Computed values

Within HSEsol, hexagonal CdCsBr3 in P63/mmc, no. 194 is found to have a computed electronic band gap of 4.10 eV. Measurements on it find an optical gap of 4.1 eV (experimental value quoted from earlier work).